At the r2SCAN level, YWN3 in R3c shows a static εr of 65.
At the PBEsol level, Ba2HFI2 in P-4m2 (same cell size and shape as Ba2HFBr2) shows a static εr of 8.
At the r2SCAN level, Cu2MgCl4 in P-42m shows a static εr of 6.
According to r2SCAN, Zn3CdO2SeS in P1 (remark: doubtful) has a static εr of 11.
According to r2SCAN, RbBiSeTe in R3m (same cell size and shape as RbBiSTe) has a static εr of 30.
According to PBEsol, Ba2ZrTiO6 in Fm-3m (+1.5% uniaxial strain along [111]) (remark: doubtful: two programs disagree under PBEsol) has a static εr of 145.
At the PBEsol level, YInGe2O7 in C2 ((001) biaxial strain, ε∥ = +2%, ε⊥ = 0) shows a static εr of 11.
At the r2SCAN level, K3H2F in Immm (at a pressure of 1.5 GPa) shows a static εr of 6.
According to r2SCAN, Rb2AgSb in Cmcm has a static εr of 10.
According to r2SCAN, SbAsN6 in R3 (+1% uniaxial strain along [11-20]) (remark: doubtful) has a static εr of 13.
At the N12 level, BeCdO2 in Pmn21 shows a static εr of 12.
At the PBEsol level, Cd4TaNbN6 in C2 (remark: doubtful) shows a static εr of 34.
According to PBEsol, Na5H4F in R-3m has a static εr of 8.
As measured, unstrained GeO2 (P42/mnm) has a static permittivity of 14.5 (single crystal, in the basal plane, infrared reflectance). According to PBEsol, GeO2 in Pna2_1 (uniaxial ε_[100] = +1%, ε⊥ = 0) has a static εr of 5.
At the PBEsol level, Sr2SeH2 in I4/mmm shows a static εr of 13.
According to r2SCAN, 3R β-CuCNS in R3m (+1% uniaxial strain along [11-20]) has a static εr of 5.
According to r2SCAN, RbIBr in C2/m has a static εr of 8.
According to r2SCAN, Sn4S7O in P1 has a static εr of 9.
At the PBEsol level, NaSr2InI2Br4 in P1 shows a static εr of 9.
According to PBEsol, Na2AgAuF8 in Fmmm (remark: doubtful) has a static εr of 5.
According to PBEsol, LuAuO2 in P6_3/mmc has a static εr of 12.
According to PBEsol, GaAlSe3 in Cc (remark: doubtful) has a static εr of 11.
According to PBEsol, CaSO2 in Aea2 has a static εr of 11.
According to PBEsol, LiLa2AgO2Se2 in P-4m2 has a static εr of 19.